Calculated properties

AlCuTa in Amm2, 6 GPa / r2SCAN / density of states N(E) averaged over approximately E$_{F}$ ± 0.4 eV 0.510 states/eV per atom
W4S5Se3 in Pm / GFN1-xTB (tight binding) (remark: doubtful) / hole effective mass (harmonic mean over directions) 1.123 mₑ
Pb$_{2}$GaHg$_{2}$Pt in R$\bar{3}$m / PBE / density of states N(E) averaged over approximately E$_{F}$ ± 0.2 eV 0.380 states/eV per atom
W$_{2}$TaZrSi$_{8}$ in C222, [100] axis strained uniaxially by -2% / r2SCAN / calculated band-gap energy 0.00 eV
hafnium silicate in P$\bar{6}$m2 / LAK (remark: doubtful: it includes the strain energy of another functional's geometry) / formation enthalpy -3.33 eV per atom; vs experimental value: HfSiO4 (hafnon (zircon structure), I41/amd): formation enthalpy -2050.6 kJ/mol (298 K, drop solution calorimetry)
calcite-type gallium borate, [1$\bar{1}$00] axis strained uniaxially by -1.5% / PBEsol / a 4.544 Å / lattice parameter c 14.23 Å / crystallographic density D$_{x}$ 4.981 g/cm³ / average nearest-neighbor distance 1.500 Å / minimum distance from Ga to its nearest neighbors 1.979 Å / first-shell Ga bond distance (max.) 2.007 Å; vs experimental value: unstrained GaBO3 (R-3c): a = 4.571, c = 14.192 Å (single crystal, 293 K, single-crystal X-ray diffraction)
SnGa$_{2}$CdO$_{6}$ in P$\bar{3}$m1 / HSE06 / calculated lowest direct bandgap 0.667 eV
Sn$_{3}$TiSe$_{8}$ in P2/m, biaxially strained by +1.5% in the (100) plane / PBE+D3(BJ) / density of states N(E) averaged over approximately E$_{F}$ ± 0.4 eV 0.404 states/eV per atom / strain energy per atom 3.363 meV atom⁻¹ / average in-plane stress (tensile positive) 1.400 GPa
AlAuZnO$_{4}$ in R3m / PBEsol / atomic volume 11.3 Å^3/atom
ZrSi$_{5}$C$_{6}$ in P3m1 / PBE / atomic volume 11.4 Å^3/atom
Ni$_{2}$CoMn in Pmmm, [001] axis strained uniaxially by -0.5% / MEAM (force field) / atomic volume 11.3 Å^3/atom
CuAu-ordered Ga$_{0.5}$Al$_{0.5}$N in P$\bar{4}$m2 / GW (G₀W₀@PBE) / calculated lowest direct bandgap 3.825 eV